WZnO4 (P2/c), uniaxial strain ∥ [010]: -1% by DFT-PBEsol (remark: without LO-TO splitting) => highest-frequency Γ mode without LO–TO splitting 882 cm⁻¹ [lab value: unstrained WZnO4 (P2/c): highest zone-centre phonon = 906 cm⁻¹ (Raman spectroscopy)]
BaPdCdGa (R3m) by DFT-r2SCAN (remark: without LO-TO splitting) => highest-frequency Γ mode without LO–TO splitting 166 cm⁻¹
B19 WIr (Pmma), +0.8% biaxial strain in the (001) plane by DFT-r2SCAN (remark: without LO-TO splitting) => highest-frequency Γ mode without LO–TO splitting 185 cm⁻¹
Al4P3As (R3m), -1.5% biaxial strain in the (0001) plane by DFT-r2SCAN (remark: without LO-TO splitting) => highest-frequency Γ mode without LO–TO splitting 474 cm⁻¹